Q: What does HSE06 give for Rh7Au (Fm-3m, cubic)?
A: The volume is 14.0 Å³ per atom.

Task: estimate the LDA result for cubic NbSrO3.
Answer: density of states within about 0.2 eV of the Fermi level 0.240 states/eV per atom

Task: estimate the PBEsol result for NbTe (P63/mmc).
Answer: elastic Debye temperature 336.6 K

Task: estimate the PBEsol result for AlGa6Mg (P4/mmm, tetragonal) (at 2.5 GPa).
Answer: calculated band gap 0.00 eV

Q: What does MACE-MPA-0 (machine-learned potential) give for pyrite-type SnO2 (+2.25% shear strain between [110] and [001])?
A: The energy relative to the unstrained cell is 1.780 meV/atom and the shear stress is 2.209 GPa.

Q: What does PBEsol give for BaTeBr6 (C2/m, monoclinic)?
A: The volume is 35.6 Å³ per atom.

Task: estimate the r2SCAN+rVV10 result for GeSc4STe6 (P-3m1, trigonal).
Answer: density 5.199 g/cm³, mean distance to the nearest neighbour 2.851 Å, lattice constant a 4.060 Å, lattice constant c 23.50 Å and mean distance from the Sc site to its 6 nearest neighbours 2.880 Å

Task: estimate the PET-OMAD-S+D3(BJ) (machine-learned potential) result for C14H12O8S4 (P-1, triclinic).
Answer: volume 10.6 Å³ per atom
Measurements on it find a volume of 11.43 Å³/atom (100 K, diffraction).

Q: What does PBEsol give for NdLuO2 (R-3m, rhombohedral) (on the lattice of GdNdO2)?
A: The mean distance to the nearest neighbour is 2.378 Å and the mean distance from the Lu site to its 6 nearest neighbours is 2.303 Å.

Q: What does LDA+SOC give for Al3FeZr2 (P6_3/mmc, hexagonal) (remark: not the ground state; doubtful)?
A: The largest spin moment on one atom is 0.026 μB.

Q: What does PBEsol give for UO3 (P6/mmm, hexagonal) (remark: without LO-TO splitting)?
A: The highest zone-center phonon frequency is 646 cm⁻¹.

Q: What does MS1 give for CaBr2 (R-3m, rhombohedral) (on the lattice of SrBr2)?
A: The hole mass (harmonic mean over directions) is 1.269 m_e.

Task: estimate the HSE06 result for SnNiLa (P6_3/mmc, hexagonal).
Answer: density of states within about 0.2 eV of the Fermi level 0.708 states/eV per atom

Task: estimate the r2SCAN+rVV10 result for Hf2VSe3Te3 (P3m1) (on the lattice of Hf2TaSe3Te3).
Answer: net magnetic moment 0.14 μB per atom

Task: estimate the HSE06+D3 result for SnTeS4 (P-1).
Answer: lattice constant a 3.706 Å, lattice constant b 6.484 Å, lattice constant c 6.444 Å, density 4.252 g/cm³ and mean distance to the nearest neighbour 2.579 Å

Q: What does r2SCAN give for Hg2BeSSe2 (Imm2, orthorhombic)?
A: The formation energy is -0.42 eV per atom.

Task: estimate the r2SCAN result for CsGeO6Cl (P312).
Answer: mean electron effective mass 0.75 electron masses

Task: estimate the r2SCAN result for Ca2PdAu3In2 (P3m1) (at 4 GPa).
Answer: change in volume -4.474 %

Q: What does r2SCAN give for GaTiBr6 (R-3, rhombohedral)?
A: The lattice constant a is 6.513 Å, the lattice constant c is 17.60 Å, the density is 4.601 g/cm³ and the mean distance to the nearest neighbour is 2.551 Å.

Task: estimate the r2SCAN result for Au2Ca4O (P2_1/m, monoclinic).
Answer: volume 26.3 Å³ per atom

Task: estimate the SevenNet-l3i5 (machine-learned potential) result for AuAg3LaSi2 (Amm2, orthorhombic).
Answer: bulk modulus 90 GPa

Task: estimate the r2SCAN+rVV10 result for C10H4O2Se4 (P-1, triclinic).
Answer: mean electron effective mass 2.44 electron masses

Q: What does PET-OMat-S (machine-learned potential) give for Ir2Ca3Sr2 (C2/m, monoclinic)?
A: The volume is 29.7 Å³ per atom.

Q: What does mBEEF give for SO3 (P2_1/c, monoclinic)?
A: The hole mass (harmonic mean over directions) is 3.693 m_e and the median energy of the optical transitions is 11.54 eV.